Computed values

compound	space group	case	functional	remark	theoretical smallest direct gap [eV]	measured
ZrSn4S8Se2	#156	-	HSE06@PBE	-	1.895	-
Cu3VSeS3	#160	+0.75% biaxial strain in the (0001) plane	DFT-PBEsol	-	1.342	-
tetragonal tungstic oxide	#130	-	DFT-PBEsol	-	1.073	WO3 (P21/c): smallest direct gap 3.5 eV (direct optical gap, photoelectrochemical)
aluminium nitride	#194	-	HSE06@PBE	-	3.840	AlN (F-43m): smallest direct gap 5.93 eV (film, spectroscopic ellipsometry)
Sr3WO6	R-3	-	DFT-PBEsol	-	3.276	-
cubic hafnium dioxide	#225	-	revPBE	-	3.806	HfO2 (phase not stated): smallest direct gap 5.9 eV
ordered AlP0.4As0.6	#44	on the lattice of Ga5P2As3	DFT-PBEsol	-	1.169	-
rhombohedral barium titanium oxide	-	-0.8% uniaxial strain along [0001]	r2SCANh	-	3.782	unstrained BaTiO3 (tetragonal, P4mm): smallest direct gap 3.13 eV (single crystal, 298 K, from k^2 extrapolation, optical absorption edge)
CdSnO2	#99	-	HSE06@PBE	doubtful: the step to a band edge, which was taken from another method's bands, may not hold here	1.403	-
Li4SrSe2I2	#123	+1.5% shear strain between [001] and [100]	HSE06@PBE	-	3.091	-
ScAl3O6	#8	-	DFT (r2SCAN)	-	4.979	-
ordered CdS0.8Se0.2	#44	+2.4% uniaxial strain along [001]	HSE06@PBE	-	1.728	-